O7 Sb4 (P-1, triclinic) / MACE-MPA-0+D3(BJ) (machine-learned potential) / shear modulus (Hill average) 38.28 GPa / Young's modulus (Hill average) 94.39 GPa / Poisson's ratio (Hill average) 0.233 / longitudinal speed of sound in a polycrystal 4.236 km/s / transverse speed of sound in a polycrystal 2.500 km/s / elastic Debye temperature 336.1 K
PdSn2 (Fm-3m) / PET-OMAD-S (machine-learned potential) (remark: without LO-TO splitting) / top optical phonon 137 cm⁻¹
YMn2Hg (R3m) / GGA-PBEsol (remark: doubtful) / density 8.666 g/cm³ / mean distance to the nearest neighbour 2.645 Å / lattice constant a 4.174 Å / lattice constant c 15.22 Å / mean distance from the Hg site to its 6 nearest neighbours 2.709 Å
Al2 Ga1 P3 (P3m1, trigonal), uniaxial strain ∥ [0001]: -2.4% / HSE06 / calculated band gap 2.06 eV
As1 Au1 Sr2 (Fm-3m, cubic) / LDA / volume 25.4 Å³ per atom
Mo5WPt2 (C2/m) / HSEsol / volume 15.1 Å³ per atom
Pb3 S3 Se1 Sn1 (R3m, rhombohedral) / LDA / shear modulus (Hill average) 36.60 GPa / Young's modulus (Hill average) 91.96 GPa / elastic constant C11 109.6 GPa / elastic constant C12 31.37 GPa / elastic constant C13 47.98 GPa / elastic constant C33 91.96 GPa
Ca2 Cd1 O3 (Immm, orthorhombic) / r²SCAN / lattice constant a 3.245 Å / lattice constant b 4.079 Å / lattice constant c 12.99 Å / density 4.647 g/cm³ / mean distance to the nearest neighbour 2.161 Å
purple plague (AuAl$_2$), biaxial ε$_∥$ = -1%, (111) plane / GGA-PBEsol / volume 17.9 Å³ per atom [observed: unstrained AuAl2 (Fm-3m): volume = 18.00 Å³/atom (diffraction)]
ScCuO2 (C2/m) / GGA-PBEsol (remark: doubtful: it relaxed to a cell whose proportions differ from the given one's by over 8%) / median energy of the optical transitions 5.212 eV
C1 Si7 (Cm, monoclinic) / SevenNet-0 (machine-learned potential) / energy of formation 0.20 eV per atom
Au2 F8 Mg1 (C2/m, monoclinic), biaxial ε$_∥$ = -3%, (001) plane / LDA / calculated smallest direct gap 1.644 eV